Computed values

1. CdZn2Se3 in P3m1: DFT-PBEsol cell parameter a 4.082 Å, length of lattice vector c 10.09 Å
2. Ca4Rh3H12 (calcium rhodium hydride) in Im-3m, #229, fluorine at the hydrogen position (F_H) (1-fold site), substitution level 1/24: DFT-r2SCAN cell parameter a 7.265 Å, average distance from the dopant site to its nearest neighbor 2.280 Å, atomic volume change ΔΩ/Ω0 0.517 %
3. cubic perovskite LiEuH3, copper at the lithium position (Cu_Li), substitution level 1/7: DFT-PBEsol cell parameter a 3.653 Å, avg. dopant–NN distance (6 neighbors) 1.765 Å, atomic volume change ΔΩ/Ω0 -0.020 %
4. HfTiCu intermetallic in P4/mmm, #123: DFT-r2SCAN cell parameter a 3.066 Å, length of lattice vector c 10.77 Å, mass density 9.511 g/cm3, ⟨dNN⟩ 2.758 Å, shortest interatomic distance 2.699 Å
5. ordered Sn0.125Si0.875 in P2_1/m, #11, aluminum at the tin position (Al_Sn), substitution level 1/8: DFT-r2SCAN cell parameter a 6.855 Å, b-axis length 3.875 Å, length of lattice vector c 13.16 Å, avg. dopant–NN distance (4 neighbors) 2.491 Å, atomic volume change ΔΩ/Ω0 -0.680 %
6. TiPtCu4 intermetallic in F-43m, #216, tantalum at the titanium position (Ta_Ti), substitution level 1/4: DFT-r2SCAN cell parameter a 6.727 Å, avg. dopant–NN distance (16 neighbors) 2.818 Å, atomic volume change ΔΩ/Ω0 0.265 %
7. Gd3Cu3Sb4 (gadolinium copper antimonide) in I-43d, #220: DFT-PBEsol cell parameter a 9.496 Å
8. VRuAg2 intermetallic in P4/nmm, #129: DFT-r2SCAN cell parameter a 2.945 Å, length of lattice vector c 14.25 Å, mass density 9.878 g/cm3, ⟨dNN⟩ 2.669 Å, shortest interatomic distance 2.458 Å
9. Ti3NbAl2N2 (titanium niobium aluminum nitride) in P3m1, #156, bismuth at the titanium position (Bi_Ti) (site 1 of 3), substitution level 1/12: DFT-r2SCAN cell parameter a 3.002 Å, length of lattice vector c 14.18 Å, avg. dopant–NN distance (3 neighbors) 2.678 Å, atomic volume change ΔΩ/Ω0 3.871 %
10. Li3PS4 in Pmn21: DFT-r2SCAN cell parameter a 7.728 Å, b-axis length 6.582 Å, length of lattice vector c 6.189 Å; vs observed: a = 7.756, b = 6.563, c = 6.136 Å (298 K, time-of-flight neutron powder diffraction, on the paper's own axes)
11. CaScCu2Ge2 (calcium scandium copper germanide) in P-3m1, #164: DFT-r2SCAN cell parameter a 4.213 Å, length of lattice vector c 7.096 Å
12. Ti4Co7Ge6 in Im-3m, Ir substituting for Ge, 1 in 12: DFT-r2SCAN cell parameter a 7.591 Å, avg. dopant–NN distance (5 neighbors) 2.533 Å, atomic volume change ΔΩ/Ω0 -0.028 %
13. Sc2HfPd3Ge3 in Amm2: DFT-r2SCAN cell parameter a 3.867 Å, b-axis length 11.70 Å, length of lattice vector c 6.772 Å, mass density 8.733 g/cm3, ⟨dNN⟩ 2.645 Å, shortest interatomic distance 2.561 Å
14. Ga3Al2As2Sb3 in I-4m2, #119, zinc at the gallium position (Zn_Ga) (next to 4 Sb), substitution level 1/9: DFT-r2SCAN cell parameter a 4.197 Å, length of lattice vector c 29.98 Å, avg. dopant–NN distance (4 neighbors) 2.597 Å, atomic volume change ΔΩ/Ω0 -0.311 %
15. La4SbSe3 in I4/mmm, #139, tin at the antimony position (Sn_Sb), substitution level 1/5: DFT-r2SCAN cell parameter a 6.242 Å, length of lattice vector c 12.46 Å, avg. dopant–NN distance (6 neighbors) 3.122 Å, atomic volume change ΔΩ/Ω0 0.174 %
16. rock salt TiN: DFT-r2SCAN cell parameter a 4.240 Å; vs observed: a = 4.24 Å (rock salt, 300 K)
17. ordered Hg0.5Zn0.5O in I-42d, #122: DFT-r2SCAN cell parameter a 5.012 Å, length of lattice vector c 9.235 Å, mass density 8.532 g/cm3, ⟨dNN⟩ 2.046 Å, shortest interatomic distance 1.966 Å
18. GdCo2B2 (gadolinium cobalt boride), (101) film, slab thickness of about 10 Å: DFT-PBEsol cell parameter a 3.518 Å, b-axis length 10.05 Å, ⟨dNN⟩ 2.120 Å, height difference Δz between the highest and lowest atoms 8.596 Å
19. ordered Ca4Sb2.5P0.5 in I-4, #82: DFT-r2SCAN cell parameter a 9.327 Å, length of lattice vector c 9.445 Å
20. NbAs2 (niobium arsenide) in C2/m, #12, lithium at the arsenic position (Li_As) (8-fold site), substitution level 1/24: DFT-r2SCAN cell parameter a 9.434 Å, b-axis length 3.419 Å, length of lattice vector c 7.805 Å, avg. dopant–NN distance (8 neighbors) 2.860 Å, atomic volume change ΔΩ/Ω0 0.064 %
21. Pb7SnS6Se2 in P-1: DFT-r2SCAN cell parameter a 4.247 Å, b-axis length 7.354 Å, length of lattice vector c 14.72 Å
22. YHfIr2 intermetallic in P4/mmm, #123, titanium at the hafnium position (Ti_Hf), substitution level 1/8: DFT-r2SCAN cell parameter a 3.198 Å, length of lattice vector c 7.232 Å, avg. dopant–NN distance (8 neighbors) 2.726 Å, atomic volume change ΔΩ/Ω0 -0.900 %
23. LaAl2Ge2 in P-3m1, Zn substituting for Al, 1 in 12: DFT-r2SCAN cell parameter a 4.263 Å, length of lattice vector c 7.096 Å, avg. dopant–NN distance (4 neighbors) 2.577 Å, atomic volume change ΔΩ/Ω0 -0.160 %
24. Ta2Se (tantalum selenide) in P4/nmm, #129, ruthenium at the tantalum position (Ru_Ta) (13-fold site), substitution level 1/16: r2SCAN+rVV10 cell parameter a 3.355 Å, length of lattice vector c 10.10 Å, avg. dopant–NN distance (13 neighbors) 2.966 Å, atomic volume change ΔΩ/Ω0 0.344 %